DFT results

cotunnite-type CaH2 by r2SCAN+rVV10 => formation enthalpy -0.7 eV atom⁻¹; vs experimental value: formation enthalpy = -181 kJ/mol
γ'-Bi2MoO6 by PBE+U => formation enthalpy -1.8 eV atom⁻¹
orthorhombic YAu3 (No. 59) by PET-MAD (a learned potential that was trained on r2SCAN), at its own relaxed structure and not DFT's => formation enthalpy -0.8 eV atom⁻¹
SrGe2 (P-3m1) by HSEsol => formation enthalpy -0.5 eV atom⁻¹